Computed values

A (010)-oriented surface of orthorhombic TaWO4 (tantalum tungsten oxide) (space group Cmmm) (14.2 Å film) was studied in DFT-PBE, where its mean distance to the nearest neighbour equals 1.979 Å, its distance between the film's outermost nuclei equals 13.84 Å and its shortest distance between two atoms equals 1.857 Å.
orthorhombic LaGaO3 (space group Pnma) was studied in DFT-PBEsol, where its volume equals 12 Å³ per atom. As measured, LaGaO3 (Pnma) has a volume of 11.74 Å³/atom (diffraction).